Computed values

r2SCAN predicts that Ruddlesden-Popper Ti<sub>2</sub>Ca<sub>3</sub>O<sub>7</sub> has a shear modulus μ of 79 GPa and a Young's modulus of 202 GPa.

r2SCAN predicts that TiGe<sub>2</sub>O<sub>6</sub> (P4<sub>2</sub>/mnm) has a ρ of 5.50 g/cm3, an energy above the lowest-energy combination of other phases of 34 meV atom⁻¹ and a cohesive energy of 5.56 eV/atom.

PBEsol, with faces that a learned potential relaxed and DFT didn't gives A15 Ta<sub>3</sub>Ge an E<sub>f</sub> (5 nm NP, from slabs relaxed by MLIP, not DFT) of 0.108 eV/atom.

r2SCAN predicts that W<sub>3</sub>Ni<sub>2</sub>SrBa<sub>6</sub>O<sub>18</sub> (P-3m1) has a bulk modulus B of 118 GPa.

In experiments on CaZn2As2 (P-3m1), the volume is 21.03 Å³/atom (diffraction). r2SCAN+rVV10 gives CaZn2As2 (P-3m1) a cell volume per atom of 20.5 A^3/atom.

HSE06 predicts that YCuTh2O5S (P4/nmm) has a computed E<sub>g</sub> of 2.71 eV.

r2SCAN gives AlGa<sub>26</sub>NbTi<sub>8</sub>BaO<sub>5</sub> (I4mm) an energy above the lowest-energy combination of other phases of 98 meV atom⁻¹ and a DOS(E<sub>F</sub>) of 0.27 per eV per atom.

r2SCAN gives V<sub>3</sub>Zr<sub>2</sub>KO<sub>12</sub> (R-3c) a cell volume per atom of 17.0 A^3/atom.

r2SCAN gives Hf<sub>2</sub>SbAs (P6<sub>3</sub>/mmc) a cell volume per atom of 21.6 A^3/atom.

r2SCAN predicts that Cr3Ir2Au2 (I4/mmm) has a net magnetization of 0.00 μB/atom.

r2SCAN gives ZrSc<sub>3</sub>C<sub>2</sub> (R-3m) a bulk modulus B of 99 GPa.

r2SCAN gives Sn<sub>5</sub>Sb<sub>6</sub> (R-3m) a ΔE<sub>f</sub> of 0.02 eV/atom.